Simulation summary

Crystal, Symmetry, Case, experiment, Functional, Remark, Result
monoclinic SnSi4Ge4C, "Cm, No. 8", +1.5% equibiaxial strain in (100), -, r2SCAN, -, ΔE vs. the undeformed cell 5.241 meV/atom; ⟨σ∥⟩ (tension positive) 2.757 GPa
tetragonal AlIrLi2, "I4/mmm, No. 139", -, -, AM05, -, theoretical energy band gap 0.00 eV
monoclinic NiPd3Au3Al, "C2/c, No. 15", -, -, r2SCAN, doubtful, mean density of states in a window of roughly ±0.4 eV centred on EF 0.482 states/eV per atom
trigonal NbPtS3Se, "P3m1, No. 156", -, -, HSE06, doubtful: it includes the strain energy of another functional's geometry, enthalpy of formation -0.72 eV/atom
rhombohedral Mn2Sb3, "R-3c, No. 167", -, -, PET-OMat-S (machine-learned potential), without LO-TO splitting, maximum zone-center phonon frequency (no LO-TO splitting) 238 cm^-1
tetragonal Ti5IrGa2, "I4/mmm, No. 139", -, -, HSE06, -, wavenumber of the lowest-lying optical phonon at the Brillouin zone centre (negative if imaginary) 119.6 cm^-1
orthorhombic TiNbMo14, "Cmmm, No. 65", -, -, PET-MAD-S 1.6 (machine-learned potential), -, bulk modulus B0 168 GPa
monoclinic NbPtAg3Pd, "Pm, No. 6", ordered variant in Pm, -, HSE06, -, theoretical energy band gap 0.00 eV
orthorhombic BaAg2ZnSi, "Imm2, No. 44", -, -, PET-MAD-S 1.6 (machine-learned potential), -, volume per atom 22.8 Å³/atom
monoclinic Cu3Fe2Co, "Pm, No. 6", 6 GPa, -, PBEsol, -, magnetization M 1.05 Bohr magnetons per atom
Yb2FeH6, Fm-3m, -, -, HSE06, 4f levels left out, theoretical minimum direct band gap 4.082 eV; median optical transition energy 9.230 eV
tetragonal calcium metal (Ca), "I4/mmm, No. 139", -, "Ca (Fm-3m): volume 43.93 Å³/atom (298 K, diffraction)", PBEsol+D3, doubtful, volume per atom 40.2 Å³/atom